{"compound": "rhombohedral Hf₄ZrN₅", "space_group": "#166", "system": "under biaxial strain of -0.5% in the (0001) plane", "method": "PBEsol", "volume [Å3/atom]": 11}
{"compound": "orthorhombic Co₃NiSi₈", "space_group": "#47", "system": "under biaxial strain of +3% in the (001) plane", "method": "PBEsol", "volume [Å3/atom]": 13}
{"compound": "tetragonal RuMoN₂", "space_group": "#123", "method": "PBEsol", "DOS near EF (about ±0.2 eV) [states/eV per atom]": 0.858, "⟨vF⟩ [10⁵ m/s]": 3.340}
{"compound": "pyrochlore Lu2Hf2O7", "space_group": "Fd-3m", "method": "r2SCAN+rVV10", "frequency of the lowest Γ-point optical mode (negative values denote imaginary frequencies) [cm⁻¹]": 25.40}
{"compound": "InGa3Al2As6", "space_group": "P3m1", "system": "+1% biaxial strain in the (11-20) plane", "method": "r2SCAN", "unit-cell parameter a [angstrom]": 4.071, "cell length c [angstrom]": 20.26, "density [g cm⁻³]": 4.763, "mean nearest-neighbor separation [angstrom]": 2.484, "shortest In–neighbor distance in the first coordination shell [angstrom]": 2.573, "longest center-to-vertex distance in the In coordination polyhedron [angstrom]": 2.659}
{"compound": "NbReS₄", "system": "two-dimensional (2D) nanosheet", "method": "SevenNet-0 (machine-learned potential)", "E_f [eV/atom]": -0.7}
{"compound": "FeSe", "system": "sheet", "method": "LDA", "remark": "doubtful", "DOS near EF (about ±0.2 eV) [states/eV per atom]": 0.653}
{"compound": "WHfCN", "space_group": "R3m", "method": "MS2", "DOS near EF (about ±0.2 eV) [states/eV per atom]": 0.294, "⟨vF⟩ [10⁵ m/s]": 6.861}
{"compound": "rhombohedral ScGaAl₂O₆", "space_group": "#146", "system": "+4.5% equibiaxial strain in (0001), other strain components zero", "method": "PBE", "frequency of the lowest Γ-point optical mode (negative values denote imaginary frequencies) [cm⁻¹]": 142.8}
{"compound": "WTi3Si2Ge2", "space_group": "Pmm2", "method": "r2SCAN", "E_f [eV/atom]": -0.3}
{"compound": "hexagonal close-packed Rh", "method": "PBE", "elastic constant C33 [GPa]": 429.9, "elastic constant C44 [GPa]": 72.23, "Voigt-Reuss-Hill Poisson ratio ν_VRH": 0.322, "polycrystalline longitudinal elastic wave velocity vl [km/s]": 5.681, "polycrystalline transverse sound velocity [km/s]": 2.914, "elastic Debye temperature θD [K]": 401.3, "experiment": "Rh (Fm-3m): Poisson's ratio = 0.26 (polycrystal, 295 K), longitudinal speed of sound = 6 km/s (polycrystal), transverse speed of sound = 3470 m/s; Rh (phase not stated): Debye temperature = 480 K (mostly from low-temperature calorimetry)"}
{"compound": "CsBiO2", "space_group": "R-3m", "method": "PBE", "volume [Å3/atom]": 21}